We ran HSE on N-site S in perovskite LaZrNO$_2$ (1/8 substitution) and found that its computed widest gap near the Fermi level is 2.751 eV and its computed gap between filled and empty levels is 0.000 eV. When undoped LaZrNO2 (Pnma) is measured, the band gap is 2.8 eV. When ordered Mg$_{1.5}$Cd$_{0.5}$SnO$_4$ (Imm2, no. 44) is calculated with HSE, the computed widest gap near the Fermi level is 3.734 eV and the computed gap between filled and empty levels is 3.734 eV. We ran revM11 on a neutral missing Cd atom in ordered Mg$_{0.125}$Cd$_{0.75}$Zn$_{0.125}$Se (I-4m2, no. 119) (periodic cell with 32 atoms) (remark: doubtful) and found that its computed widest gap near the Fermi level is 5.122 eV, its computed gap between filled and empty levels is 5.122 eV and its net spin moment of the cell is 2 μB. When Ga-site Mo in rocksalt gallium nitride (Fm-3m, no. 225) (1/27 substitution) is calculated with HISS (remark: doubtful), the computed widest gap near the Fermi level is 1.923 eV. In the lab, undoped GaN (P63mc) shows a band gap of 3.39 eV (300 K). When neutral vanadium on the Mn site in manganese pyrovanadate (Mn$_2$V$_2$O$_7$) (P-1, no. 2) (periodic cell with 66 atoms) is calculated with HSE12 (remark: doubtful), the computed widest gap near the Fermi level is 1.658 eV. As measured, undoped Mn2V2O7 (beta, monoclinic thortveitite-like, C2/m) has a band gap of 1.75 eV (powder, UV-vis diffuse reflectance). We ran r²SCAN on Al-site Ni (site 1 of 2) in ordered Ga$_{0.75}$Al$_{0.25}$P (P3m1, no. 156) (1/6 substitution) (remark: doubtful: the moment doesn't fit the electron count, so bands are partly filled on this k-mesh) and found that its computed widest gap near the Fermi level is 0.787 eV and its computed gap between filled and empty levels is 0.000 eV. We ran BEEF-vdW on Si-site B in eulytite (bismuth orthosilicate) (1/6 substitution) and found that its computed widest gap near the Fermi level is 3.683 eV and its computed gap between filled and empty levels is 0.084 eV. Experiment gives undoped Bi4Si3O12 (I-43d) an optical gap of 4.35 eV (single crystal, transmission cut-off wavelength). When Ge-site vanadium in wurtzite-derived magnesium germanium nitride (1/8 substitution) is calculated with DFT-LDA (remark: doubtful), the computed widest gap near the Fermi level is 2.572 eV. In experiments on MgGeN2 (Pna21), the band gap is 4.28 eV (film, optical transmittance). When Ti$_4$Pt$_3$NiGe$_4$ (R3m, no. 160) is calculated with r2SCAN+rVV10, the computed widest gap near the Fermi level is 0.922 eV and the computed gap between filled and empty levels is 0.922 eV. When F substituting for O (site 2 of 3) in Ta2O5 (Cmmm) (5% F) is calculated with B3LYP, the computed widest gap near the Fermi level is 2.927 eV and the computed gap between filled and empty levels is 0.000 eV. Experiment gives undoped Ta2O5 (phase not stated) a band gap of 4.0 eV. When In-site Mg (site 2 of 2) in ordered In$_{0.4}$Al$_{0.6}$P$_{0.2}$As$_{0.8}$ (R3m, no. 160) (1/8 substitution) is calculated with GGA-PBEsol (remark: doubtful: the moment doesn't fit the electron count, so bands are partly filled on this k-mesh), the computed widest gap near the Fermi level is 0.592 eV and the computed gap between filled and empty levels is 0.000 eV. We ran r2SCAN+D4 on BeHgZn2Te4 (I-4) and found that its computed widest gap near the Fermi level is 1.557 eV and its computed gap between filled and empty levels is 1.557 eV.